Experiment gives SrZrO3 (Pnma) a volume of 13.79 Å³/atom (diffraction). According to DFT (PBE), tetragonal SrZrO3 has a volume of 14.2 Å³ per atom.
At the GFN1-xTB (tight binding) level, monoclinic AlGaPAs (Cm) shows a volume of 22.2 Å³ per atom.
In experiments on Ti2Pd3 (Cmcm), the volume is 15.33 Å³/atom (diffraction). According to MACE-MPA-0 (machine-learned potential), Ti2Pd3 (Cmcm) has a volume of 15.9 Å³ per atom.
At the DFT (PBE) level, VW (Pm-3m) shows a volume of 14.7 Å³ per atom.
According to DFT (PBEsol), tetragonal ThScAs2 (P4/mmm) has a volume of 23.9 Å³ per atom.
In experiments on MnPdGe (P-62m), the volume is 15.17 Å³/atom (diffraction). At the MACE-MPA-0 (machine-learned potential) level, MnPdGe (P-62m) shows a volume of 14.9 Å³ per atom.
According to PET-MAD-S 1.6 (machine-learned potential), cubic MgAg2Al (Fm-3m) has a volume of 16.9 Å³ per atom.
At the DFT (r2SCAN) level, orthorhombic Cd4Se3Te (Pmm2) shows a volume of 30.4 Å³ per atom.
At the PET-OMat-S (machine-learned potential) level, trigonal CSi3 (P3m1) shows a volume of 14.8 Å³ per atom.
According to DFT (PBE), zinc-blende AlP has a volume of 20.9 Å³ per atom.
At the MACE-MPA-0 (machine-learned potential) level, monoclinic MgSnO3 (Cm) shows a volume of 11.6 Å³ per atom.
According to PET-OMat-S (machine-learned potential), tetragonal Zr3TiLi4 (I4mm) has a volume of 21.1 Å³ per atom.
At the SevenNet-0+D3(BJ) (machine-learned potential) level, tetragonal Ca4BiSbO (I4mm) shows a volume of 25.3 Å³ per atom.
In the lab, BaTiO3 (P4mm) shows a volume of 12.86 Å³/atom (diffraction). According to DFT (PBE), tetragonal BaTiO3 (P4mm) has a volume of 13.4 Å³ per atom.
At the DFT (PBEsol) level, tetragonal KNaPdH4 (I-4m2) shows a volume of 15.7 Å³ per atom.
At the DFT (PBE) level, hexagonal ScTlS2 (P6_3/mmc) shows a volume of 23.5 Å³ per atom.